Computed values

We ran PBEsol on an Y2CuAl3(11-20) slab [P3m1, No. 156] (8.9 Å thick) and found that its electron work function is 3.9 eV.
When an IrGeP(1 1 0) slab [Pmn21, No. 31] (10.1 Å thick) is calculated with GAM, the surface formation energy is 0.9 J/m2.
We ran PET-OMAD-S (machine-learned potential) on Cd4Pt4Si3Ge [Pm, No. 6] (remark: doubtful: it relaxed to a cell whose proportions differ from the given one's by over 8%) and found that its volume per atom is 17 Å^3/atom.
We ran r2SCAN on a Rh2PdSn(1 0 0) slab [I4/mmm, No. 139] (6.1 Å thick) and found that its mean NN distance is 2.684 angstrom, its extent of the slab's atomic coordinates along the surface normal is 4.335 angstrom and its shortest interatomic distance d_min is 2.628 angstrom.
When a substitutional niobium impurity at the tantalum site in TaFeGe [P63mc, No. 186] (substituted fraction x = 1/12) is calculated with PBEsol, the density of states N(E) averaged over approximately E_F ± 0.4 eV is 0.731 states/eV per atom, the spin polarisation of the electronic states near the Fermi level is -36.73 %, the net spin magnetization integrated over the cell is 10.5 μ_B and the largest atomic spin magnetic moment is 0.847 μ_B.
We ran OFR2 on a neutral copper-site vacancy in Nb2CuC MAX phase (supercell of 32 atoms) and found that its density of states N(E) averaged over approximately E_F ± 0.4 eV is 0.658 states/eV per atom.
When MgZn3Se2Te2 [Cm, No. 8] is calculated with r²SCAN+D3(BJ)-ATM (remark: doubtful), the static k value is 10.
We ran optB88-vdW on a neutral Ru vacancy in Ru2RhAl3 [P4/mmm] (24-atom cell) and found that its density of states N(E) averaged over approximately E_F ± 0.4 eV is 0.500 states/eV per atom.
When a LiAlSe2(0 1 0) slab [Pna21, No. 33] (16.5 Å thick) is calculated with PBEsol, the theoretical lowest direct band-gap energy E_dir is 2.935 eV. In the lab, bulk LiAlSe2 (Pna21) shows a band gap of 3.6 eV (powder, optical band gap).
When PrNiON [Pmmm, No. 47] is calculated with PBEsol, the largest atomic spin magnetic moment is 1.506 μ_B.
When a MnSb2O6(11-20) slab [P-31m, No. 162] (10.4 Å thick) is calculated with LDA+U, the largest atomic spin magnetic moment is 4.668 μ_B.
When a SrTiO3(1 0 0) slab [P21/m, No. 11] (16.1 Å thick) is calculated with SevenNet-l3i5 (machine-learned potential), the surface formation energy is 0.9 J/m2.
We ran r2SCAN on a neutral magnesium-site vacancy in Ba3MgAg3 [P-1, No. 2] (28-atom cell, μ_i = μ_i(pure element)) and found that its E_form is 0.7 eV.
When a neutral sulfur-site vacancy (next to 3 Al and 1 Ga) in a sheet of GaAlS3 (20-atom cell, μ_i = μ_i(pure element)) is calculated with MACE-MPA-0+D3(BJ) (machine-learned potential), the E_form is 2.8 eV.
When a WTaAs3(1 0 0) slab [C2/m, No. 12] (16.6 Å thick) is calculated with r2SCAN, the surface formation energy is 0.7 J/m2.
When Cd3SSeTe [Cc, No. 9] is calculated with PET-OMat-S (machine-learned potential), the incompressibility is 43 GPa.
When CdNiC2O6 [R-3, No. 148] is calculated with LDA+U, the largest atomic spin magnetic moment is 1.739 μ_B.
When Co6Mg3Al2Si [Immm, No. 71] is calculated with PBEsol, the volume per atom is 12 Å^3/atom.
We ran TASK on MoSSe [Pnnm, No. 58] and found that its absorption edge at α = 10 μm⁻¹ is 1.954 eV, its reflectivity at 589 nm is 37.50 %, its index of refraction at 589 nm is 4.022, its optical constant k at λ = 589 nm is 0.720, its index of refraction at 193 nm is 1.777 and its optical constant k at λ = 193 nm is 2.538.
When Ti3Pd5 [P4/mmm] is calculated with r2SCAN, the density of states N(E) averaged over approximately E_F ± 0.4 eV is 0.700 states/eV per atom.
When Mg4In5Ga [P-1, No. 2] is calculated with PET-OMat-S (machine-learned potential), the incompressibility is 42 GPa.
When V3CoNi2Si3 [P3m1, No. 156] is calculated with r2SCAN, the volume per atom is 13 Å^3/atom.
We ran PBEsol+DMFT on a neutral vanadium-on-cobalt antisite defect in VCoGe [F-43m, No. 216] (supercell of 24 atoms) and found that its maximum dynamically screened moment of a d shell in the paramagnetic state is 0.641 μ_B and its instantaneous d-shell moment (maximum over sites) is 1.873 μ_B.
We ran r2SCAN on the (001) surface of KNaZnSe2 [C2/c] (8.1 Å film) and found that its valence band maximum below the vacuum level is 4.8 eV.